Computed values

* Ti8FeCo3In4 (P1), P = 4 GPa: r2SCAN+rVV10 density of states within about 0.4 eV of the Fermi level 0.811 states/eV per atom
* germanium selenide (Pmma): r2SCAN+rVV10 volume 29 Å³ per atom [expt.: GeSe (Pnma): volume 22.91 Å³/atom (diffraction)]
* Mn2Se3 (P2_1/m): HSE06 calculated band gap 0.0 eV
* ScSb (Pm-3m): mBEEF volume 23 Å³ per atom [expt.: ScSb (Fm-3m): volume 24.87 Å³/atom (diffraction)]
* HfZrPdS6 (P1), -2% equibiaxial strain in (010): r²SCAN (remark: doubtful) hole mass (harmonic mean over directions) 0.996 m_e
* BaFeS2O8 (P-3m1), -1.5% uniaxial strain along [0001]: r2SCAN+rVV10 net magnetic moment 0.3 μB per atom
* CuCN2 (P63/mmc): PET-OMat-S (machine-learned potential) formation energy 0.3 eV per atom
* Ni2CoCuIn2 (P3m1): MACE-MPA-0 (machine-learned potential) volume 14 Å³ per atom
* cadmium telluride (P6_422): PBEsol bulk modulus 47 GPa [expt.: CdTe (phase not stated): bulk modulus 42.4 GPa (298 K, adiabatic, from measured elastic constants)]
* Y4ZnPdAu2Al8 (Cm), +1.5% uniaxial strain along [001]: PBEsol density of states within about 0.4 eV of the Fermi level 0.376 states/eV per atom, energy relative to the unstrained cell 1.955 meV/atom, uniaxial stress, positive in tension 2.196 GPa
* HgGa4As4Se (R3m), +1.2% [1-100] uniaxial strain: r²SCAN volume 24 Å³ per atom
* Ca2Ir4CdSi3 (P-4m2): PBEsol (remark: without LO-TO splitting) highest zone-center phonon frequency 472 cm⁻¹